Calculated properties

We ran PBE+D3(BJ) on monoclinic Li₃Al₂GaS₆ [C2, No. 5] and found that its calculated density is 2.520 g cm⁻³, its mean NN distance is 2.317 Å, its lattice parameter a is 11.18 Å, its b is 5.516 Å, its cell length c is 7.358 Å and its cell angle beta (conventional cell) is 101.8 °. When rhombohedral CdSnP₂ [R3m, No. 160] is calculated with r²SCAN, the DOS within ~0.4 eV of E_F is 0.125 states/eV per atom. When the (010) surface of Ta3CN2 [Amm2] (18.5 Å film) is calculated with PBE, the work function φ is 4.4 eV. We ran PBEsol on a neutral Al vacancy (site 2 of 2) in In3Al2P2As3 [Cm] (30-atom cell, from the pure elements) (remark: doubtful) and found that its E_form is 4.0 eV. When a two-dimensional structure of monoclinic ordered W₀.₅Mo₀.₅Se₂ [C2/m, No. 12] (number of layers: 1) is calculated with r²SCAN, the computed minimum vertical band gap is 1.597 eV. Measurements on bulk W0.5Mo0.5Se2 (alloy, P63/mmc) find a smallest direct gap of 1.56 eV (optical absorption at room temperature). When chalcopyrite AgAlS₂ [I-42d, No. 122] is calculated with PBEsol, the formation energy is -0.8 eV per atom. We ran optB86b-vdW on a (110) slab of CaF2-type PtAl₂ (12.5 Å thick) and found that its DOS within ~0.2 eV of E_F is 0.427 states/eV per atom. We ran PBE on a (11-20) slab of rhombohedral LiGaSe₂ [R3m, No. 160] (10.1 Å thick) and found that its conduction band minimum below the vacuum level is 4.6 eV.